Calculated properties

Task: estimate the GGA-PBEsol result for NaAgZnSnS4 (I-4) (remark: doubtful).
Answer: average ε∞ 6.438 and orientationally averaged refractive index in the long-wavelength limit 2.537

Q: What does HSE give for YCrF6 (R-3)?
A: The maximum local spin moment is 2.579 μB.

Task: estimate the HSE result for SrGaP (P3m1).
Answer: calculated band gap Eg 0.2 eV

Q: What does DFT-LDA give for Ta2CoAl3 (R-3m) (pressurized to 5 GPa)?
A: The density of states within about 0.2 eV of the Fermi energy is 0.750 states/eV per atom.

Task: estimate the r²SCAN result for BeZnGe2As4 (I-4) (ε_[110] = -0.5%, uniaxial).
Answer: cell volume per atom 21 Å³ per atom

Experimentally, BaF2 (Fm-3m) has a volume of 19.86 Å³/atom (diffraction).
Q: What does optB88-vdW give for cubic BaF2 (Fm-3m) (fluorite (C1) input geometry)?
A: The cell volume per atom is 20 Å³ per atom.

Q: What does r²SCAN give for HgZn4Te5 (R3m) (at 1.5 GPa) (remark: without LO-TO splitting)?
A: The highest phonon wavenumber at q = 0 (without LO–TO splitting) is 202 cm⁻¹.

Q: What does HSE give for Ga7NP3As3 (R3m)?
A: The calculated band gap Eg is 0.0 eV.

Task: estimate the DFT-LDA result for Nb4CuIn (I422).
Answer: density of states within about 0.4 eV of the Fermi energy 0.944 states/eV per atom

Task: estimate the r²SCAN result for CaAlSbO (P6_3mc).
Answer: hole effective mass (harmonic mean over directions) 0.299 m_e

Q: What does HISS give for Be4Te3Se (Amm2) (ε_biax = +1% in the (010) plane)?
A: The calculated band gap Eg is 2.7 eV.

Task: estimate the MS-PBEl result for KAgO2 (C2/m).
Answer: calculated band gap Eg 1.3 eV